Relaxed structures from a DFT study of AlSb (F-43m) with Mg on 6.25% of the Al sites (1.1×10²¹ cm⁻³); periodic array of neutral dopants, at the undoped r2SCAN+rVV10 lattice

They can include metastable forms, forms that only their symmetry keeps from distorting, and reference structures, such as a clean host or a free molecule. Many lattices were held, and may come from another functional.

A doped cell (Al15MgSb16), relaxed in r2SCAN on the undoped crystal's lattice:
{"group": "I-43m", "cell": {"a": 12.316}, "sites": [["Al", "6b", 0, 0, 0.5], ["Al", "24g", 0.0018, 0.2509, 0.2509], ["Mg", "2a", 0, 0, 0], ["Sb", "8c", 0.1289, 0.1289, 0.1289], ["Sb", "24g", 0.1239, 0.1239, 0.6258]]}
